Calculated properties

ZrNbWC3 (space group P3m1) | SCAN | calculated energy band gap 0.0 eV
BaCaTi2O6 (space group P4mm), -3% biaxial strain in the (001) plane | DFT (PBE) | perpendicular strain ε_⊥ along the (001) normal 9.560 %
orthorhombic Pt₂FeMn (space group #47) | DFT (PBEsol) | DOS within ~0.4 eV of E_F 0.654 states/eV per atom | largest atomic spin magnetic moment 3.402 Bohr magnetons
InGaSe2, sheet | DFT (r2SCAN) | calculated energy band gap 2.0 eV
tetragonal Ru₂TaTi (space group #123), -1% biaxial strain in the (001) plane | DFT (r2SCAN) | average Fermi velocity 3.604 10⁵ m/s | energy relative to the unstrained structure 2.661 meV/atom | direction-averaged in-plane stress σ_ip (positive for tension) -3.265 GPa
orthorhombic GaIn₃PSb₃ (space group #25), +1.2% uniaxial strain along [001] | DFT (PBE) | energy relative to the unstrained structure 0.586 meV/atom | σ (uniaxial, tension positive) 0.505 GPa
Li3As (space group Pm-3m) | DFT (PBE) | atomic volume 16 A^3/atom; vs observed: Li3As (P63/mmc): volume = 16.27 Å³/atom (diffraction)
hexagonal TiCsBr₃ (space group #194), +3% biaxial strain in the (0001) plane | DFT-LDA | calculated energy band gap 0.0 eV
orthorhombic V₂BaO₄ (space group #29) | PBE+U | magnetization M 0.0 μB per atom
rhombohedral ordered Ga₁.₅Al₀.₅O₃ (space group #146) | GFN1-xTB (tight binding) | atomic volume 10 A^3/atom
NbSiC2 (space group R3m) | PET-OMAD-S (machine-learned potential) (remark: without LO-TO splitting) | maximum zone-center phonon frequency (no LO-TO splitting) 720 1/cm
Cd2SeTe (space group R-3m) | DFT (PBEsol) | density 7.241 g/cm3 | average distance from each atom to its closest neighbor 2.880 Å | lattice parameter a 4.093 Å | lattice constant c 20.46 Å | mean distance between the cadmium site and the 6 closest atoms 2.916 Å
Zr3GeO8 (space group Amm2) | SevenNet-l3i5 (machine-learned potential) | atomic volume 12 A^3/atom; vs observed: Zr3GeO8 (I-42m): volume = 10.91 Å³/atom (diffraction)
orthorhombic TiZrHf₂O₈ (space group #21), +2.4% biaxial strain in the (001) plane | DFT (PBEsol) | lattice parameter a 5.695 Å | b-axis length 10.58 Å | lattice constant c 5.407 Å | density 6.362 g/cm3 | average distance from each atom to its closest neighbor 2.009 Å | min. Zr–1NN distance 2.087 Å
tetragonal Li₂AuF₃ (space group #139) | PET-MAD-S 1.6 (machine-learned potential) (remark: doubtful: it relaxed to a cell whose proportions differ from the given one's by over 8%) | formation energy from the elements -2.0 eV/atom
orthorhombic ordered W₀.₂Mo₀.₈C (space group #38) | MACE-MPA-0 (machine-learned potential) (remark: without LO-TO splitting) | maximum zone-center phonon frequency (no LO-TO splitting) 585 1/cm
monoclinic NiCo₂MnB₄ (space group #6) | MACE-MPA-0 (machine-learned potential) | formation energy from the elements -0.3 eV/atom
tetragonal InLaSrO₄ (space group #107) | PBE0@PBE | calculated lowest direct bandgap 5.803 eV
L12 Cu₃Fe | DFT (PBE) (remark: not the ground state) | Debye temperature from elastic wave velocities 255.9 K
GeS (space group P63mc) | DFT-LDA | formation energy from the elements -0.2 eV/atom; vs observed: GeS (orthorhombic, Pnma): formation enthalpy = -69 kJ/mol, or -0.358 eV/atom
tetragonal FeCdMg₂O₄ (space group #123) | revTPSS | magnetization M 0.4 μB per atom
rhombohedral AlInO₃ (space group #155) | SevenNet-0 (machine-learned potential) (remark: without LO-TO splitting) | maximum zone-center phonon frequency (no LO-TO splitting) 639 1/cm
tetragonal MnRb₃F₆ (space group #139) | PET-OMat-S (machine-learned potential) | C11 42.02 GPa | C12 12.39 GPa | C13 21.28 GPa | C33 76.42 GPa | C44 7.98 GPa
TaSe2 (space group P63/mmc), at 2 GPa | DFT-LDA | atomic volume 20 A^3/atom; vs observed: TaSe2 (P63/mmc) at ambient pressure: volume = 21.58 Å³/atom (diffraction)